[PBEsol] Ba4PI4Br (C2/m), -1.6% biaxial strain in the (100) plane: static εr = 9.3
[WC] Sr2AsBr (R-3m): Debye temperature ΘD from the average sound velocity = 224.8 K
[PET-MAD-S 1.6 (machine-learned potential)] W5Ru3 (P-4m2): ΔHf = 0.10 eV atom⁻¹
[HSE06] K2ThCu2S4 (C2/m), under 4.5 GPa: a-axis lattice constant = 14.22 angstrom, b-axis length = 3.937 angstrom, unit cell dimension c = 7.320 angstrom, volumetric mass density = 4.877 g/cm^3, mean distance to the closest neighbouring atom = 2.564 angstrom, smallest first-neighbour distance of sulfur = 2.344 angstrom [measured: K2ThCu2S4 (C2/m): a = 14.522, b = 4.026, c = 7.566 Å (on the paper's own axes)]
[PBEsol] SrV2O6 (C2/m): K0 = 31 GPa
[PBEsol] Hf2NbCN2 (Imm2) (remark: without LO-TO splitting): highest-frequency Γ mode without LO–TO splitting = 652 cm^-1
[PBEsol] Na2InAlSe4 (I-4): Debye temperature ΘD from the average sound velocity = 160.9 K
[r2SCAN+D3(BJ)] Sn2SiS3Se3 (P3m1): volumetric mass density = 4.788 g/cm^3, mean distance to the closest neighbouring atom = 2.548 angstrom, a-axis lattice constant = 3.621 angstrom, unit cell dimension c = 18.28 angstrom, mean bond length between the Si site and its 6 nearest neighbours = 2.467 angstrom
[r2SCAN+D3(BJ)-ATM] Na2La2SeS3 (Cm) (remark: doubtful: it includes the strain energy of another functional's geometry): ΔHf = -2.16 eV atom⁻¹
[LDA (VWN)] LuHCl (R-3m): N(E) within ~0.2 eV of EF = 0.151 states/eV per atom
[PBEsol] ordered Cd0.6Hg0.4Se (R3m), +0.5% (10-10) biaxial strain (remark: without LO-TO splitting): highest-frequency Γ mode without LO–TO splitting = 187 cm^-1
[PBEsol] MnRh2Ga (Fm-3m), +0.75% [001] uniaxial strain: average volume per atom = 13.3 Å³/atom
[N12] V6CuAg3 (Amm2): N(E) within ~0.4 eV of EF = 0.898 states/eV per atom, mixing energy relative to V3Ag2 and V3Cu2 in the I4/mmm structure = 32.09 meV/atom
[Stillinger-Weber (force field)] Hg4S3Te (P-4m2): Hill-averaged shear modulus GH = 19.22 GPa, VRH-averaged elastic modulus E = 52.05 GPa, elastic modulus C11 = 82.08 GPa, elastic modulus C12 = 42.40 GPa, elastic modulus C13 = 51.28 GPa, elastic modulus C33 = 80.91 GPa
[PET-OMat-S (machine-learned potential)] Nb3VAu3 (P-6m2) (remark: not the ground state): average volume per atom = 17.9 Å³/atom
[PBEsol] TiNi2Al3 (P-3m1): ΔHf = -0.52 eV atom⁻¹
[HSE06] CoNiGaHg (Pmmm) (remark: doubtful: the cell and its end members may not have kept one structure): mixing energy relative to CoNiGa2 and CoNiHg2 in the P4/mmm structure = 377.4 meV/atom
[PBEsol] Rb2PdF2I2 (Pmm2): highest Gamma-point phonon wavenumber of the calculated cell = 386.8 cm^-1
[r2SCAN+D3(BJ)] NbOClBr2 (C2), -2.4% uniaxial strain along [100], other dimensions held (remark: without LO-TO splitting): highest-frequency Γ mode without LO–TO splitting = 650 cm^-1
[PBEsol+DMFT] Cs2KCuF6 (Fm-3m), -2.4% biaxial strain in the (111) plane: largest lasting magnetic moment of any d shell in the paramagnetic regime = 1.792 μB, maximum instantaneous local moment of a d shell = 1.840 μB
[LDA] Cd2Pb2ZnSe5 (R3m): hole eff. mass (directional harmonic avg.) = 0.743 m_e
[LDA] Si2SnGe (Cc), -1% uniaxial strain along [001]: strain energy Es = 0.951 meV/atom, uniaxial stress σ (positive in tension) = -1.323 GPa
[r²SCAN] MnAl (Pm-3m), -1% biaxial strain in the (111) plane: average volume per atom = 13.7 Å³/atom
[PET-MAD-S 1.6 (machine-learned potential)] Fr2KInH2F4 (I4/mmm): wavenumber of the lowest-lying optical phonon at the Brillouin zone centre (negative if imaginary) = 43.58 cm^-1
[AM05] Ga3AlAsSb2P (Pm): ΔHf = -0.23 eV atom⁻¹
[PBEsol] ordered In2.5Ga0.5S4 (I-4), +1% [110] uniaxial strain: N(E) within ~0.4 eV of EF = 0.248 states/eV per atom, strain energy Es = 0.472 meV/atom, uniaxial stress σ (positive in tension) = 0.643 GPa
[LDA] CaMgAgY (F-43m), +3.6% [110] uniaxial strain, lateral dimensions fixed: N(E) within ~0.2 eV of EF = 0.798 states/eV per atom, ⟨vF⟩ = 3.971 10⁵ m/s
[r2SCAN+rVV10] inverse spinel ferrosoferric oxide, +1.5% [001] uniaxial strain: magnetic moment = 2.00 μB per atom [measured: unstrained Fe3O4 (Fd-3m): saturation moment per atom 0.586 μB (approximate)]
[r²SCAN] La3AuAl3Si2 (P-62m): ΔHf = -0.67 eV atom⁻¹
[r²SCAN] NbCu2Zn3 (P4/mmm): ΔHf = -0.11 eV atom⁻¹
[HSE06+D3(BJ)] Bi3SbSe6 (R3m): effective mass of electrons = 0.13 m_e
[r²SCAN] Ru2Pt3Ag (P4/mmm): ΔHf = 0.04 eV atom⁻¹